Computed values

Q: What does PET-MAD-S 1.6 (machine-learned potential) give for NaAu₂ (space group No. 227)?
A: The B0 is 74 GPa.

Q: What does PBEsol give for In₃As₂Sb (space group No. 119)?
A: The B0 is 52 GPa.

Q: What does PBE+D3(BJ) give for zinc-blende ZnO?
A: The B0 is 137 GPa.
When ZnO (P63mc) is measured, the bulk modulus is 143.6 GPa (ultrasonics).

Task: estimate the SevenNet-0 (machine-learned potential) result for VCoCa₂O₆ (space group No. 123).
Answer: B0 139 GPa

Q: What does EAM (force field) give for fcc Fe (space group No. 225) (remark: not the ground state)?
A: The B0 is 101 GPa.
As measured, it has a bulk modulus of 127 GPa (fcc, zero-pressure value from linear pressure fit, synchrotron X-ray diffraction).

Task: estimate the PET-OMat-S (machine-learned potential) result for NiPd₂RuSi₄ (space group No. 6).
Answer: B0 164 GPa

Task: estimate the PBE result for HgSiNP (space group No. 156).
Answer: B0 87 GPa

Task: estimate the PBEsol result for alpha-SrSi₂.
Answer: B0 63 GPa
When it is measured, the bulk modulus is 50.3 GPa (SrSi2 type).

Task: estimate the SevenNet-l3i5+D3(BJ) (machine-learned potential) result for HgCd₃Se₂Te₂ (space group No. 156).
Answer: B0 42 GPa

Task: estimate the Stillinger-Weber (force field) result for Hg₆S₅Se (space group No. 156).
Answer: B0 65 GPa

Task: estimate the r2SCAN result for rock-salt ScN (space group Fm-3m).
Answer: B0 213 GPa
Experiment gives it a bulk modulus of 221 GPa (powder, synchrotron XRD in a diamond anvil cell to 53.9 GPa).

Task: estimate the optB88-vdW result for HgZnS2 (space group P3m1).
Answer: B0 67 GPa

Task: estimate the PBEsol result for NbW (space group Cmmm).
Answer: B0 252 GPa

Q: What does PBE give for C15 Ir₂Ca (space group No. 227)?
A: The B0 is 167 GPa.

Q: What does SevenNet-0 (machine-learned potential) give for NbAs (space group No. 109)?
A: The B0 is 143 GPa.
Measurements on it find a bulk modulus of 180 GPa (tetragonal, high-pressure XRD).

Task: estimate the PET-OMat-S (machine-learned potential) result for AlInS₃ (space group No. 194).
Answer: B0 78 GPa